First-principles data

Task: estimate the MACE-MPA-0 (machine-learned potential) result for TiTaC2 [P4/mmm] (remark: without LO-TO splitting).
Answer: maximum zone-center phonon frequency (no LO-TO splitting) 588 cm-1

Q: What does GGA-PBE give for Al2PSb [No. 156] (on the lattice of Al2AsSb) (remark: without LO-TO splitting)?
A: The maximum zone-center phonon frequency (no LO-TO splitting) is 372 cm-1.

Q: What does GGA-PBE give for MgSiN2 (magnesium silicon nitride) [No. 160] (remark: without LO-TO splitting)?
A: The maximum zone-center phonon frequency (no LO-TO splitting) is 1031 cm-1.
Measurements on MgSiN2 (wurtzite-derived orthorhombic, Pna21) find a highest zone-centre phonon of 1026 cm⁻¹ (powder, Raman).

Q: What does rigid-ion Morse (force field) give for SiZrO4 [I-4m2] (-3.6% biaxial strain in the (001) plane, other dimensions held) (remark: doubtful: it relaxed to a cell whose proportions differ from the given one's by over 8%; without LO-TO splitting)?
A: The maximum zone-center phonon frequency (no LO-TO splitting) is 1174 cm-1.
Experimentally, unstrained SiZrO4 (zircon, tetragonal, I41/amd) has a highest zone-centre phonon of 1008 cm⁻¹ (Raman spectroscopy).